orthorhombic Ba₃SiO (Pnma, orthorhombic), S dopant on an O site, 1 in 8 by PBEsol => theoretical width of the largest electronic gap close to EF 0.386 eV, theoretical ε(lowest unoccupied) − ε(highest occupied) 0.386 eV; vs experiment: undoped Ba3SiO (orthorhombic inverse perovskite, Pnma): band gap = 0.62 eV (ceramic, 300 K, diffuse reflectance)
LaRuIrB2 (I-4m2) by SG4 => V/N 15.3 A^3/atom
tetragonal ScAlGe (P4/nmm, tetragonal) by r²SCAN+SOC => density of electronic states g(E) within roughly 0.2 eV on either side of the Fermi level 0.485 states/eV per atom
Pd₂AuCu₂, (001) surface slab, about 9 Å thick ({110} on the underlying tetragonal axes), with Pt for the outermost Pd by rVV10 => WF 5.41 eV
Ge3Si2C3 (Fmm2) by PET-OMat-S+D3(BJ) (machine-learned potential) => V/N 13.3 A^3/atom
tetragonal ZrPt₇Si₂(100) slab (I4/mmm, tetragonal), 4.0 Å film by HSE06 => WF 4.91 eV
monoclinic PtPdSi₂(010) slab (P2₁/m, monoclinic), 7.1 Å film by r²SCAN+rVV10 => WF 4.92 eV
MgCd3Zn2Se6 (Cm) by HSE06 => formation energy from the elements -0.88 eV per atom
SrPbTeO6 (P312), neutral O vacancy, 27-atom cell by HSE06 => mean radial shift ⟨Δr⟩ of the defect's first neighbours (negative if inward) -0.018 Å, largest host-atom relaxation distance 0.549 Å
Fe3Co5 (I4/mmm) by MEAM (force field) (remark: doubtful: it relaxed to a cell whose proportions differ from the given one's by over 8%) => bulk modulus B 213 GPa
Zr3CuAl3Ge2 (P-62m) by LDA => density of electronic states g(E) within roughly 0.4 eV on either side of the Fermi level 0.381 states/eV per atom
trigonal SrNi₂F₆ (P-31m, trigonal), Pt dopant on a Ni site, 1 in 6 by AM05+U (remark: doubtful) => theoretical width of the largest electronic gap close to EF 1.489 eV
monoclinic TlAu₃O₆ (C2/m, monoclinic) by SevenNet-0+D3(BJ) (machine-learned potential) => min. optical phonon freq. at Γ (imag. as negative) 15.40 cm-1
monoclinic LiCrGe₂O₆(001) slab (C2/c, monoclinic), 10.2 Å film by HISS => maximum atom-resolved spin moment 2.548 Bohr magnetons
monoclinic Li₄Sr₃Si₂N₆ (C2/m, monoclinic), C dopant on a N site (7-fold site), 1 in 18 by DD-r²SCANH => theoretical ε(lowest unoccupied) − ε(highest occupied) 2.373 eV, net magnetic moment of the simulation cell (spin only) 1 Bohr magnetons, maximum atom-resolved spin moment 0.445 Bohr magnetons
NbCuSn (Pnma), (010) surface, 7.8 Å film by HSE06 => theoretical energy band gap 0.00 eV